Computed values

PBE run on cubic perovskite BiAlO₃ (space group No. 221) finished: volume per atom = 10.9 A^3/atom
r2SCAN run on Fe7Co (space group P-6m2), at 4 GPa finished: volume per atom = 9.7 A^3/atom
GFN1-xTB (tight binding) run on SiC (space group No. 156) (remark: doubtful: it relaxed to a cell whose proportions differ from the given one's by over 8%) finished: volume per atom = 11.9 A^3/atom [experimental value: SiC (R3m): volume 10.33 Å³/atom (diffraction)]
r2SCAN run on Ru₃IrO₈ (space group No. 12), +0.75% biaxial strain in the (001) plane finished: volume per atom = 10.5 A^3/atom